First-principles data

According to r2SCAN meta-GGA, TlAgSrF₆ [P4₂nm, no. 102] has an electron occupation of the 6s subshell per thallium atom of 0.6, a DOS-weighted average of E − E_VBM over occupied Tl 6s states of -6.70 eV, an electron occupation of the 6p subshell per thallium atom of 0.5, a DOS-weighted average of E − E_VBM over occupied Tl 6p states of -4.61 eV, an electron occupation of the 4d subshell per silver atom of 9.9 and a DOS-weighted average of E − E_VBM over occupied Ag 4d states of -0.71 eV.
At the r2SCAN meta-GGA level, Ti6NiPt5 [C2/m] shows a ρλ product along the least favorable axis of 14.1 ×10⁻¹⁶ Ω m².
At the r2SCAN meta-GGA level, HfZrGa2 [Amm2] shows a small-sphere absorption in water over the 400–700 nm range of 15 μm²/μm³ and a small-sphere absorption in water over the 700–1350 nm range of 7.0 μm²/μm³.
According to HSE06 hybrid DFT, C₁₄H₁₈Co₂N₂O₁₄ [P1̄, no. 2] has a size of the largest magnetic moment inside any cobalt atomic sphere of 2.62 Bohr magnetons.
At the r2SCAN meta-GGA level, Sr₃Pd₇Sb₂ [P2/m, no. 10] shows an orbital-resolved DOS at E_F for Sr 4d (eV⁻¹ per Sr atom) of 0.28, an orbital-resolved DOS at E_F for Pd 4d (eV⁻¹ per Pd atom) of 0.18, an orbital-resolved DOS at E_F for Sb 5s (eV⁻¹ per Sb atom) of 0.060 and an orbital-resolved DOS at E_F for Sb 5p (eV⁻¹ per Sb atom) of 0.46.
At the r2SCAN meta-GGA level, AgZn3 [Pmm2] shows an energy width ΔE of the hyperbolic window of 0.00 eV and an interband ε_2 averaged over 800–2500 nm of 17.
According to r2SCAN meta-GGA, ScMg₂ [Cmcm, no. 63] has an electron occupation of the 3d subshell per scandium atom of 2.1 and a normalized first moment of the occupied Sc 3d projected density of states about E_F of -0.95 eV.
According to r²SCAN+rVV10, Ba₄Pd₂CuZn [P6̄m2, no. 187] has an electron occupation of the 5p subshell per barium atom of 6.0, a normalized first moment of the occupied Ba 5p projected density of states about E_F of -14.19 eV, an electron occupation of the 4d subshell per palladium atom of 9.7, a normalized first moment of the occupied Pd 4d projected density of states about E_F of -2.91 eV, an electron occupation of the 3d subshell per copper atom of 9.8 and a normalized first moment of the occupied Cu 3d projected density of states about E_F of -2.72 eV.
At the r2SCAN meta-GGA level, Fe₃Ni₁₂Ga [P4/mmm, no. 123] shows a volume per atom of 10.9 Å3/atom.
As measured, WO3 (P21/c) has a cohesive energy of 2439.8 kJ/mol (enthalpy of atomisation at 298.15 K). According to r2SCAN meta-GGA, WO3 [P-421m] has a cohesive energy with SOC of 6.32 eV atom⁻¹.
At the r²SCAN+U level, Sr₄CuFe₃O₁₂ [Im3̄m, no. 229] shows a strontium electric field gradient (V_zz) of -0.39 ×10²¹ V/m², a η of the EFG at Sr of 0.00, a Sr quadrupolar coupling magnitude of 2.90 MHz, a maximum strontium nuclear quadrupole resonance (NQR) frequency of 0.483 MHz, a copper electric field gradient (V_zz) of 0.00 ×10²¹ V/m² and an iron electric field gradient (V_zz) of -4.78 ×10²¹ V/m².
Experiment gives LaVO4 (I41/amd) a bulk modulus of 93 GPa (nanostructure, high-pressure XRD). At the r2SCAN meta-GGA level, tetragonal LaVO4 [I41/amd] shows a bulk elastic modulus of 115 GPa.
According to r2SCAN meta-GGA, CeEuAgSi3 [Fmmm] has an ω_p of 1.85 eV, an rms band velocity at the Fermi level of 2.21 ×10⁵ m/s, a ρλ of 36.7 ×10⁻¹⁶ Ω m², a lowest Drude plasma frequency of 1.40 eV, a largest principal value of ω_p of 2.14 eV and a best-axis ρλ of 27.6 ×10⁻¹⁶ Ω m².
At the r2SCAN meta-GGA level, ordered Ga₀.₁₈₇₅Al₀.₈₁₂₅ [Amm2, no. 38] shows a small-sphere absorption in water over the 400–700 nm range of 2.3 μm²/μm³ and a small-sphere absorption in water over the 700–1350 nm range of 0.89 μm²/μm³.
According to r2SCAN meta-GGA, K3Mg2CdH9 [P-3m1] has a conduction-band density-of-states effective mass of 0.32 m0, a CB effective density of states at room temperature of 4.6e+18 cm⁻³, a gap to the next-higher conduction band of 2.32 eV, an effective hole mass of 0.61 m0, a density of states effective mass of holes of 1.5 m0 and a N_V (300 K) of 4.7e+19 cm⁻³.
According to r²SCAN+rVV10, C6H6KNaO7 [P-1] has an electron effective mass of 13.00 m0.
According to r²SCAN+U, CsBaTiF6 [Imma] has an average Bader volume of Cs of 37.7 Å3, an average Bader volume of Ba of 24.5 Å3, an average Bader volume of Ti of 8.2 Å3 and an average Bader volume of F of 16.8 Å3.
At the r2SCAN meta-GGA level, NdOsO4 [Pna21] shows a N_V (300 K) of 3.6e+20 cm⁻³, a separation of the two highest valence bands in the VBM spin channel of 0.00 eV and an absolute VBM↑–VBM↓ separation of 0.09 eV.
According to r²SCAN+rVV10, C₃₀H₃₄O₂ [P1̄, no. 2] has a hole eff. mass (2° from [101̄]) of 6.2 m0.
At the r2SCAN meta-GGA level, Sc₂Pt₂Ge₃ [Cmcm, no. 63] shows a calculated E_gap with SO coupling of 0.00 eV.
At the r²SCAN+rVV10 level, K₃La₃PaS₈ [R3̄m, no. 166] shows an electron occupation of the 3p subshell per potassium atom of 6.0, a DOS-weighted average of E − E_VBM over occupied K 3p states of -14.71 eV, an electron occupation of the 5d subshell per lanthanum atom of 1.7, an electron occupation of the 4f subshell per lanthanum atom of 0.2, a DOS-weighted average of E − E_VBM over occupied La 4f states of -2.86 eV and an electron occupation of the 6d subshell per protactinium atom of 2.4.
According to r²SCAN+U, CuRhO₃ [Cmmm, no. 65] has an average Bader volume of Cu of 9.9 Å3, an average Bader volume of Rh of 11.2 Å3 and an average Bader volume of O of 10.3 Å3.
According to r²SCAN+U+rVV10, RbMnRuCl₆ [P312, no. 149] has a conduction-band density-of-states effective mass of 3.3 m0, a CB effective density of states at room temperature of 1.5e+20 cm⁻³, a spacing of the two lowest conduction bands in the spin channel of the CBM of 1.55 eV, a spin splitting between the conduction band edges of 1.42 eV, an effective hole mass of 8.8 m0 and a density of states effective mass of holes of 6.9 m0.
At the r2SCAN meta-GGA level, Ca₇IrN₆ [Ibam, no. 72] shows a net magnetic moment μ of 0.00 μB per atom.